Computed values

1. Au3 Ga4 La1 (#123): r²SCAN product of resistivity and electron mean free path along the least favourable axis 22.8 ×10⁻¹⁶ Ω m²
2. Rh2 Te3 (#167): HSE06 calculated bandgap energy 0.0 eV
3. Ca1 La1 Mg2 Ni1 (#123): r²SCAN average partial charge on calcium by Bader partitioning 1.08 e, average partial charge on lanthanum by Bader partitioning 0.74 e, average partial charge on magnesium by Bader partitioning 0.68 e, average partial charge on nickel by Bader partitioning -3.18 e
4. cubic GaAs: r²SCAN CBM effective mass 0.06 mₑ; vs measured: electron mass 0.0665 m_e (zinc blende, cyclotron resonance)